PBEsol gives Ta6GaSi (P-6m2) a volume of 16.8 Å³ per atom.
r²SCAN+D3(BJ) predicts that ordered InTe0.5Se0.5 (P3m1) has a unit cell dimension a of 4.176 Å, a c-axis length of 17.29 Å, a ρ_calc of 5.548 g/cm^3 and an average nearest-neighbor distance ⟨dNN⟩ of 2.741 Å.
MACE-MPA-0 (machine-learned potential) gives ScGe3O6H3 (R3m) a volume of 14.1 Å³ per atom.
PBEsol predicts that YCu2GeP (I4mm) (on the lattice of YRu2GeP) (remark: doubtful) has an electronic DOS in a window of about ±0.2 eV centered on the Fermi energy of 0.397 states/eV per atom.
HSE06 predicts that Pd2AgCu3 (P4/mmm) has a volume of 13.9 Å³ per atom.
PBEsol+DMFT gives H6VO3F3 (R3m) (at 3 GPa) a largest screened d-shell local moment in the paramagnetic phase of 1.977 μB and a maximum short-time (τ = 0) d-shell moment of 2.128 μB.
As measured, Xe (Fm-3m) at ambient pressure has a band gap of 9.29 eV. HSE06+D3 gives xenon (Im-3m) (at 4 GPa) a calculated smallest direct gap of 7.665 eV and an enthalpy relative to the fcc phase of 18.81 meV per atom.
PET-MAD-S 1.6 (machine-learned potential) predicts that Ba2Pt4CuGe3 (P-4m2) (remark: without LO-TO splitting) has a maximum zone-center phonon frequency (no LO-TO splitting) of 185 cm^-1.
HISS predicts that CsCrAs2S7 (C2) (on the lattice of CsCrP2S7) has a calculated E_gap of 3.12 eV.
PBEsol predicts that hexagonal iron monogermanide (+1.6% uniaxial strain along [11-20]) has an average strain perpendicular to the loading direction of -0.494 %.
PBEsol gives Cs4CrGeBr12 (R-3m) (+3% uniaxial strain along [0001]) a unit cell dimension a of 7.435 Å, a c-axis length of 37.77 Å, a ρ_calc of 4.449 g/cm^3, an average nearest-neighbor distance ⟨dNN⟩ of 2.752 Å, a minimum distance from Cr to its nearest neighbors of 2.455 Å and a longest Cr bond length in the first coordination shell of 2.455 Å.
PET-OMat-S (machine-learned potential) gives Ga5Al2P3Sb4 (R3m) a volume of 25.9 Å³ per atom.